{"compound": "ordered Sc0.5In0.5N", "space_group": "#166", "system": "-3% uniaxial strain parallel to [0001]", "method": "r2SCAN", "total energy per atom referenced to zero strain [meV per atom]": 11.57, "uniaxial stress (tension positive) [GPa]": -10.17}
{"compound": "LaY2AlO6", "space_group": "#156", "method": "PBE", "computed Eg^dir [eV]": 3.089}
{"compound": "CsRbFCl", "space_group": "#99", "method": "GW (G₀W₀@PBE)", "computed Eg^dir [eV]": 7.682}
{"compound": "CuInO2", "space_group": "#99", "method": "PBE", "DOS near EF (about ±0.2 eV) [states/eV per atom]": 0.366, "avg. Fermi velocity vF [10⁵ m/s]": 4.911}
{"compound": "CsBa2AsCl2", "space_group": "P-6m2", "method": "revPBE", "electron effective mass m* [m0]": 0.37}
{"compound": "TaPt4S10", "space_group": "#12", "system": "-2% equibiaxial strain in (100)", "method": "PBE+D3(BJ)", "V/N [A^3/atom]": 17.8}
{"compound": "HfGeTi2O8", "space_group": "#89", "method": "PBE", "ρ [g cm⁻³]": 6.484, "average nearest-neighbor distance [Å]": 1.933, "unit-cell parameter a [Å]": 4.996, "c-axis length [Å]": 4.872, "avg. NN distance at the Ge site (8 neighbors) [Å]": 2.125}
{"compound": "TiWO5", "space_group": "#6", "system": "with the lattice vectors of HfWO5", "method": "HSEsol", "computed energy band gap [eV]": 1.83}
{"compound": "NiCuSe2S2", "space_group": "P2/m", "method": "optB88-vdW", "DOS near EF (about ±0.2 eV) [states/eV per atom]": 0.541}
{"compound": "HfSTe", "system": "sheet", "method": "PET-MAD-S 1.6 (machine-learned potential)", "lowest zone-center optical phonon frequency (negative if imaginary) [cm^-1]": 95.96}
{"compound": "LaZn2B", "space_group": "#180", "method": "SevenNet-l3i5 (machine-learned potential)", "E_form [eV atom⁻¹]": -0.14}
{"compound": "Mg3Hg3S5Se", "space_group": "#156", "method": "PET-OMAD-S (machine-learned potential)", "E_form [eV atom⁻¹]": -0.71}
{"compound": "cinnabar HgTe", "system": "+2% equibiaxial strain in (0001)", "method": "PBEsol", "remark": "without LO-TO splitting", "highest-frequency Γ mode without LO–TO splitting [cm^-1]": 169, "lab value": "HgTe (zinc blende, F-43m): highest zone-centre phonon = 116 cm⁻¹ (film, 1.5 K, resonant Raman scattering)"}
{"compound": "Sn3Se4S2", "system": "sheet", "method": "PBE", "computed energy band gap [eV]": 1.01}
{"compound": "Mg3Se2Te", "space_group": "#186", "method": "PET-OMAD-S+D3(BJ) (machine-learned potential)", "remark": "without LO-TO splitting", "highest-frequency Γ mode without LO–TO splitting [cm^-1]": 325}
{"compound": "WZr2SnTe8", "space_group": "#6", "system": "P = 4 GPa", "method": "rev-vdW-DF2", "unit-cell parameter a [Å]": 7.009, "unit cell dimension b [Å]": 3.700, "c-axis length [Å]": 12.88, "ρ [g cm⁻³]": 7.640, "average nearest-neighbor distance [Å]": 2.802, "avg. NN distance at the Zr site (8 neighbors) [Å]": 3.084}
{"compound": "NbWCo6", "space_group": "#187", "system": "nonmagnetic calculation", "method": "PBE", "remark": "doubtful", "DOS near EF (about ±0.2 eV) [states/eV per atom]": 1.013}
{"compound": "Ge2SnZrO6", "space_group": "#225", "method": "r2SCAN", "V/N [A^3/atom]": 13.4}
{"compound": "Tl4C3", "space_group": "#166", "method": "PET-OMat-S (machine-learned potential)", "C44 [GPa]": 20.46, "Poisson's ratio (Hill)": 0.305, "polycrystalline longitudinal sound velocity [km s⁻¹]": 3.139, "S-wave velocity of the polycrystalline material [km s⁻¹]": 1.664, "Debye temperature from elastic wave velocities [K]": 204.2}
{"compound": "L10 NiFe", "space_group": "#123", "system": "P = 3 GPa", "method": "PBEsol", "remark": "without LO-TO splitting", "highest-frequency Γ mode without LO–TO splitting [cm^-1]": 308}
{"compound": "Ta3VO10", "space_group": "#6", "method": "LDA", "hole conductivity effective mass (directional harmonic mean) [m0]": 2.732}
{"compound": "ScAu2P2As", "space_group": "#187", "method": "LDA", "remark": "doubtful: it includes the strain energy of another functional's geometry", "E_form [eV atom⁻¹]": -0.12}
{"compound": "CSi7", "space_group": "Pm", "method": "AM05", "DOS near EF (about ±0.2 eV) [states/eV per atom]": 0.083}
{"compound": "CoNiF4", "space_group": "Cmmm", "system": "+2.4% shear strain between [001] and [010]", "method": "PBE", "largest on-site spin moment [μ_B]": 2.622, "total energy per atom referenced to zero strain [meV per atom]": -30.07, "shear stress [GPa]": 0.853}